Calculated properties

Hf3CN2 [P21/m] (+1% biaxial strain in the (001) plane) was studied in r2SCAN, where its average DOS within approximately ±0.4 eV of the Fermi level equals 0.243 states/eV per atom, its energy relative to the unstrained structure equals 3.862 meV atom⁻¹ and its average in-plane stress (σ_xx + σ_yy)/2 (tensile > 0) equals 5.448 GPa.
When unstrained CdZnSe2 (alloy, F-43m) is measured, the band gap is 2.1 eV (experimental value quoted from Adachi's 2009 compilation). CdZnSe2 [R3m] (+4.5% biaxial strain in the (0001) plane, other dimensions held) was studied in HSE06@PBE, where its calculated direct gap E_g,dir equals 1.349 eV.